Calculated properties

Mo4Cr3WMn4Mg4 in P-43m / TM (remark: doubtful) / net magnetization: 0.7 μB/atom
Sr2VS4 in I4/mmm / DFT-r2SCAN / net magnetization: 0.1 μB/atom
Pd3Ni7 in C2/m / DFT-r2SCAN / net magnetization: 0.7 μB/atom
hcp Co in P63/mmc / rSCAN / net magnetization: 1.7 μB/atom; vs experiment: saturation moment per atom 1.715 μB (hexagonal, near 0 K)
CuNi2In in I-4m2, lattice parameters set to PtNi2In values / DFT-PBEsol / net magnetization: 0.0 μB/atom
Li14Mn2O9 in P-3, under biaxial strain of +2% in the (0001) plane / DFT-HSE06 / net magnetization: 0.4 μB/atom
NbW2Co4 in I4mm / LDA+SOC / net magnetization: 0.5 μB/atom
rosiaite-type NiSb2O6 in P-31m / PBEsol+SOC / net magnetization: 0.2 μB/atom
SrMnBi2 in I-4m2 / DFT-PBEsol / net magnetization: 0.0 μB/atom
FeCo2Ge in P4/mmm / DFT-r2SCAN / net magnetization: 1.5 μB/atom; vs experiment: FeCo2Ge (Fm-3m): net moment 1.44 μB/atom
Ba3CoV2O9 in P-3m1, lattice parameters set to Ba3CoNb2O9 values / DFT-HSE06 / net magnetization: 0.2 μB/atom
Sr3IrO6 in Fm-3m, lattice parameters set to Ba3IrO6 values / TPSS / net magnetization: 0.3 μB/atom
Fe3Ir in P4/mmm, under biaxial strain of +1.2% in the (001) plane / TM / net magnetization: 2.3 μB/atom
Pt3Ni5 in R3m, magnetic ordering: ferromagnetic / rMS-RPBEl / net magnetization: 0.6 μB/atom
TiMoReS6 in P3m1, at a pressure of 4 GPa / r2SCAN+rVV10 / net magnetization: 0.1 μB/atom
GdAgOS in P4/nmm / DFT-HSE06 / net magnetization: 1.8 μB/atom
Ta4Fe5Ge in P4/mmm, lattice parameters set to V4Fe5Ge values / DFT-PBEsol / net magnetization: 0.3 μB/atom
SnReSe4 in P2/m / DFT (LDA) / net magnetization: 0.1 μB/atom
CaFe2Si2 in I4/mmm, -3% [001] uniaxial strain, lateral dimensions fixed / DFT-r2SCAN / net magnetization: 0.8 μB/atom
Hf2VS2Se4 in P-3m1, [0001] axis strained uniaxially by +0.8% / DFT-PBEsol / net magnetization: 0.1 μB/atom
TiTaO4 in I-4m2 / DFT-r2SCAN / net magnetization: 0.1 μB/atom
TiZnCd2 in P4/mmm, lattice parameters set to TiZnIn2 values / DFT-PBEsol / net magnetization: 0.0 μB/atom
MgVF6 in C2/m, +2% biaxial strain in the (100) plane, other dimensions held / DFT-PBEsol / net magnetization: 0.1 μB/atom
Co4Al3Si in P4/mmm, at 10 GPa / AM05 / net magnetization: 0.1 μB/atom